## hexagonal RuZn3I8 [P6_3mc]
HSE06+D3 results
calculated least direct gap: 2.48 eV
density: 6.19 g/cm³
energy above competing phases: 24 meV/atom

## monoclinic CuLaSe2 [P2_1/c]
HSE06 results
calculated least direct gap: 1.72 eV
calculated band gap with spin-orbit coupling: 1.65 eV

## kagome-staircase V2Ni3O8
HSE06 results
calculated least direct gap: 4.15 eV
density: 4.85 g/cm³
energy above competing phases: -18 meV/atom
measured: band gap 2.35 eV (Kagome staircase, commensurate antiferromagnetic state, single crystal, 1.6 K, optical absorption), density 4.86 g/cm³ (powder, X-ray density, X-ray and neutron diffraction)

## Cd3W4Se8Cl6 [P312]
r2SCAN results
calculated least direct gap: 1.63 eV

## Ca2Cd2As2S [R-3m]
HSE06 results
calculated least direct gap: 1.77 eV
calculated band gap with spin-orbit coupling: 1.67 eV

## monoclinic P4O6 [P2_1/m]
HSE06 results
calculated least direct gap: 4.73 eV

## rhombohedral SnS [R-3m]
HSE06+D3 results
calculated least direct gap: 0.57 eV
calculated band gap with spin-orbit coupling: 0.53 eV
density: 5.04 g/cm³
energy above competing phases: 129 meV/atom
measured: SnS (herzenbergite, Pnma): density 5.22 g/cm³; SnS (orthorhombic (GeS-type, Pnma)): band gap 1.16 eV (single crystal, 20 K, x-polarised optical absorption); SnS (orthorhombic, Pnma): smallest direct gap 1.3 eV

## monoclinic BeB12H12 [C2/c]
HSEsol results
calculated least direct gap: 7.03 eV
density: 0.89 g/cm³
energy above competing phases: -101 meV/atom

## orthorhombic SiOS [Pnma]
rev-vdW-DF2 results
calculated least direct gap: 4.19 eV

## orthorhombic SiTeS [I2_12_12_1]
HSE06 results
calculated least direct gap: 1.82 eV
calculated band gap with spin-orbit coupling: 1.85 eV

## monoclinic WCoGdNaO6 [P2_1]
HSE06 results
calculated least direct gap: 3.81 eV
density: 7.39 g/cm³
energy above competing phases: 9 meV/atom

## orthorhombic Zn2Cd2PSeSBr [P222_1]
r2SCAN results
calculated least direct gap: 1.52 eV

## Nd2PdO4 [I4/mmm]
HSE06 results
remark: 4f levels left out
calculated least direct gap: 1.40 eV

## rhombohedral ordered Mg0.5Zn0.5HfN2 [R3m]
HSE06 results
calculated least direct gap: 3.11 eV
calculated band gap with spin-orbit coupling: 2.18 eV

## trigonal B2CN2 [P3m1]
r2SCAN results
calculated least direct gap: 2.87 eV

## CaSn3O7 [P-1]
HSEsol results
calculated least direct gap: 3.07 eV
calculated band gap with spin-orbit coupling: 2.98 eV
density: 6.55 g/cm³
energy above competing phases: 101 meV/atom

## monoclinic RbSiF5 [C2]
HSE06 results
calculated least direct gap: 7.85 eV

## rhombohedral VNaN2 [R32]
HSE06 results
calculated least direct gap: 1.76 eV

## cubic Bi4Cu3La3 [I-43d]
HSE06 results
calculated least direct gap: 0.60 eV
calculated band gap with spin-orbit coupling: 0.27 eV

## La3SiPI2 [P21/m]
HSE06 results
calculated least direct gap: 0.13 eV
calculated band gap with spin-orbit coupling: 0.12 eV

## tetragonal NbCsO3 [P4mm]
HSE06 results
calculated least direct gap: 4.06 eV

## orthorhombic Al2BeSiN4 [Pna2_1]
HSE06 results
calculated least direct gap: 6.19 eV

## monoclinic GeTeSe [Cc]
HSE06 results
calculated least direct gap: 1.94 eV
calculated band gap with spin-orbit coupling: 1.38 eV

## cubic La3AsS3 [P2_13]
HSE06 results
calculated least direct gap: 1.72 eV